Computed values

Crystal	Symmetry	System	Theory	V/N [Å³/atom]	expt.
monoclinic GeTiO$_{4}$	C2, No. 5	-	MACE-MPA-0 (machine-learned potential)	20.7	-
monoclinic Ag$_{4}$Zn$_{2}$Sn$_{2}$SOTe$_{6}$	Cm, No. 8	-	PBEsol	27.3	-
Ti3Sn	Pm-3m	+1.2% biaxial strain in the (110) plane	rev-vdW-DF2	17.9	-
NaIn2LaP2	P-3m1	-	PBEsol	22.1	-
MoAs2	C2/m	-2% biaxial strain in the (010) plane	PBEsol	16.2	unstrained MoAs2 (C2): volume = 16.77 Å³/atom (diffraction)
tetragonal AgBGeO$_{4}$	I-4, No. 82	-	r2SCAN	12.0	-
Zn3SSeTe	Imm2, #44	ε_[010] = +1.5%, uniaxial	r2SCAN	23.6	-
monoclinic Hf$_{5}$PbSe$_{8}$	C2/m, No. 12	-	rVV10	24.1	-